Computed values

formula, space group, system, theory, result, expt.
B4 Cr3, "Immm, no. 71", NSP calculation, r²SCAN, volumetric mass density 6.02 g/cc; energy of cohesion 5.39 eV per atom; total density of states (TDOS) at E_F 0.58 per eV per atom, B4 Cr3 (Immm): density = 5.76 g/cm³ (theoretical density)
UAuBi2, P4/nmm, -, r²SCAN, volumetric mass density 13.21 g/cc; decomposition energy (negative if stable) -24 meV per atom; energy of cohesion 3.67 eV per atom; total density of states (TDOS) at E_F 0.47 per eV per atom, -
I1 Sb1 Se1, "Pnma, no. 62", -, a fit to the RPA's screening (on r²SCAN's bands), inverse screening length 1.18 Å⁻¹, -
Mg3 S2 Te1, "Cmc21, no. 36", -, r²SCAN+rVV10, volumetric mass density 2.86 g/cc; decomposition energy (negative if stable) 51 meV per atom; energy of cohesion 3.78 eV per atom, -
Ba1 Mo2 O6 Sr1, "P4/mmm, no. 123", -, r²SCAN, mean atomic volume 13.0 Å^3/atom, -
EuZn, Pm-3m, -, GGA-PBE, volumetric mass density 6.92 g/cc; decomposition energy (negative if stable) -41 meV per atom; energy of cohesion 1.83 eV per atom; total density of states (TDOS) at E_F 0.85 per eV per atom, -
Br4 Cr1 Rb2, "P4/mmm, no. 123", -, r²SCAN+rVV10, total magnetic moment per atom 0.00 μB/atom, -
Mo8 U1, "R-3, no. 148", -, GGA-PBE, total magnetic moment per atom 0.00 μB/atom, -
Pd3Bi2S2, I213, -, r²SCAN, volumetric mass density 9.02 g/cc; decomposition energy (negative if stable) -2 meV per atom; energy of cohesion 3.64 eV per atom; total density of states (TDOS) at E_F 0.22 per eV per atom, -
Ga1 Hf1 Si1, "Cmcm, no. 63", -, r²SCAN, mean atomic volume 16.9 Å^3/atom, -
InSnTe, R-3m, -, r²SCAN+rVV10, volumetric mass density 5.62 g/cc; decomposition energy (negative if stable) 16 meV per atom; energy of cohesion 3.12 eV per atom; total density of states (TDOS) at E_F 0.00 per eV per atom, -
O8 P1 Re1 Th1, "I-4m2, no. 119", -, r²SCAN, mean atomic volume 16.2 Å^3/atom, -
Au1 I1, "P42/ncm, no. 138", -, HSE, total magnetic moment per atom 0.00 μB/atom, -
AlSiP3, Pnma, -, r²SCAN, volumetric mass density 2.76 g/cc; decomposition energy (negative if stable) 12 meV per atom; energy of cohesion 4.06 eV per atom, -
K1 O3 V1, "Cmcm, no. 63", -, r²SCAN, total magnetic moment per atom 0.00 μB/atom, -
VCrAs2, Pnnm, -, r²SCAN, maximum atomic magnetic moment μ_max 2.84 Bohr magnetons; μ_0M_s 0.00 T; magnitude of the spin polarisation P at the Fermi energy 0.0 %; energetic preference for ferromagnetism over the lowest-lying alternative ordering -32 meV per magnetic atom, -
Cr1 K1 Ni3 O8, "Cm, no. 8", -, r²SCAN, formation enthalpy -1.41 eV per atom, -
B6O, R-3m, -, HSE, calculated band-gap energy 2.82 eV, -
ClF5, P4/n, -, r²SCAN, formation enthalpy -0.66 eV per atom, -
Ba1 Br2 Mo1 O3, "P3m1, no. 156", -, r²SCAN+rVV10, total magnetic moment per atom 0.00 μB/atom, -
O4 S1 Sr1, "Cmcm, no. 63", -, r²SCAN, calculated minimum direct energy gap 6.88 eV, -
As1 Li1 Mn1, "P4/nmm, no. 129", -, GGA-PBE, mean atomic volume 17.5 Å^3/atom, volume = 18.72 Å³/atom (diffraction)
rutile-type MnF2, -, -, r²SCAN+rVV10 fit to orders, spin-wave bandwidth (total-energy mapping method) 14 meV; Weiss temperature θ from a fit to spin-configuration energies -138 K; spin-wave speed c from a spin model fitted to the energies of magnetic orderings 5.0 km s⁻¹, Curie-Weiss temperature = -82 K (body-centred tetragonal)
As1 Au1 K1 Rb1, "Pmmn, no. 59", -, r²SCAN+rVV10, total magnetic moment per atom 0.00 μB/atom, -